First-principles data

HSE06 predicts that the (010) Ti3Se4 surface in C2/m, no. 12 (5.2-Å-thick slab) (remark: doubtful) has a calculated VBM–CBM gap of 0.20 eV. Experiment gives bulk Ti3Se4 (C2/m) a band gap of 0 eV (metallic, no gap).

GGA-PBEsol predicts that C substituting for N (site 3 of 6) in In2Al2N3Sb in Pm (1 in 12) has a substitution energy E_sub of 1.91 eV.

r2SCAN+D3(BJ)-ATM gives CuZrBr6 in C2 a largest atomic spin magnetic moment of 0.489 μ_B.

r²SCAN predicts that the (11-20) Zr2GaC surface in R-3m, no. 166 (8.2-Å-thick slab) has a vacuum work function of 3.10 eV.